Calculated properties

| formula | space group | case | functional | remark | result | lab value |
|---|---|---|---|---|---|---|
| Zn4SnSiO8 | I-4 | - | r2SCAN meta-GGA | - | electron band mass 0.29 mₑ | - |
| CoPdNi2 | R3m | - | PET-OMat-S (machine-learned potential) | without LO-TO splitting | ω_max(Γ) 279 cm-1 | - |
| CdHgBe2S4 | P3m1 | +0.75% axial strain in the [0001] direction | PET-OMat-S (machine-learned potential) | - | strain energy Es 0.418 meV atom⁻¹; σ_uniaxial (tensile > 0) 0.925 GPa | - |
| Y2TaNbO8 | C2 | +1.5% axial strain in the [001] direction | DFT (PBEsol) | - | average volume per atom 12.1 Å3/atom | - |
| Ge4SSe2Te | Pm | - | rev-vdW-DF2 | - | lattice constant a 4.460 Å; cell length b 3.916 Å; c-axis length 11.05 Å; D_calc 5.234 g/cm³; average distance from each atom to its closest neighbor 2.560 Å; conventional unit cell angle β 90.67 deg | - |
| CdZnSSe | P3m1 | -0.5% equibiaxial strain in (0001) | HSE06@PBE | - | calculated bandgap energy 2.00 eV | Cd0.5Zn0.5S0.5Se0.5 (wurtzite, P63mc): band gap = 2.45 eV (film, 300 K, optical transmission) |
| Mg3S2Se | P-3m1 | -1% equibiaxial strain in (11-20) | DFT (PBEsol) | - | calculated bandgap energy 1.94 eV | - |
| alpha-GaN | - | +1% equibiaxial strain in (0001) | Stillinger-Weber (force field) | - | average volume per atom 11.6 Å3/atom | unstrained GaN (P63mc): volume = 11.52 Å³/atom (diffraction) |
| AuGaSSe | I2_12_12_1 | - | SevenNet-0 (machine-learned potential) | doubtful: it relaxed to a cell whose proportions differ from the given one's by over 8% | average volume per atom 23.2 Å3/atom | - |
| rock-salt SnSe | - | - | DFT (PBE) | - | average volume per atom 27.8 Å3/atom | volume = 27.27 Å³/atom (diffraction) |
| NbTa3Si4 | Pmmm | - | DFT-LDA | doubtful: it includes the strain energy of another functional's geometry | E_f -0.32 eV per atom | - |
| CoAl3 | Pm-3m | +3% axial strain in the [111] direction | r2SCAN meta-GGA | - | min. optical phonon freq. at Γ (imag. as negative) 115.4 cm-1 | - |
| BaCd | Pm-3m | - | r2SCAN meta-GGA | - | E_f -0.35 eV per atom | - |
| VTaC2 | P-6 | -2.4% biaxial strain in the (11-20) plane | DFT (PBEsol) | doubtful: the average over energy may be far from the value at the Fermi level itself, and can even change the other way | average DOS within approximately ±0.4 eV of the Fermi level 0.570 states/eV per atom | - |
| NiAs-type PtBi | - | - | WC | - | average DOS within approximately ±0.2 eV of the Fermi level 0.462 states/eV per atom; avg. Fermi velocity vF 8.943 10⁵ m/s | - |
| Al2AsSb | Pmn2_1 | -3% axial strain in the [010] direction | DFT (PBEsol) | without LO-TO splitting | ω_max(Γ) 368 cm-1 | - |
| VSe2 | P-3m1 | - | r2SCAN meta-GGA | not the ground state; doubtful | total magnetic moment per atom 0.34 μ_B/atom | - |
| Zr2N2O | I4/mmm | under an applied pressure of 4.5 GPa | DFT-LDA | - | calculated lowest direct bandgap 1.924 eV | - |
| KScHf2O6 | Amm2 | at 10 GPa | r2SCAN meta-GGA | - | distance from oxygen to the furthest atom in its first coordination sphere 2.207 Å; relative volume change -5.672 % | - |
| AlSb | - | two-dimensional (2D) nanosheet | DFT (PBEsol) | - | average DOS within approximately ±0.2 eV of the Fermi level 0.506 states/eV per atom | - |
| Co2Pt3PdSi3 | Amm2 | +2.25% axial strain in the [100] direction | DFT (PBEsol) | - | average DOS within approximately ±0.2 eV of the Fermi level 0.701 states/eV per atom; spin polarization P close to the Fermi level -69.32 %; largest on-site spin moment 1.047 Bohr magnetons | - |
| Ti4AgCu3 | Amm2 | +2% equibiaxial strain in (001) | RPBE | - | calculated bandgap energy 0.00 eV | - |
| CdSnO3 | Cm | - | HSE06@PBE | - | calculated bandgap energy 1.85 eV | CdSnO3 (Pnma): band gap = 3.0 eV (powder) |
| SbGaN2 | P-4m2 | - | WC | - | average DOS within approximately ±0.2 eV of the Fermi level 0.383 states/eV per atom; avg. Fermi velocity vF 4.155 10⁵ m/s | - |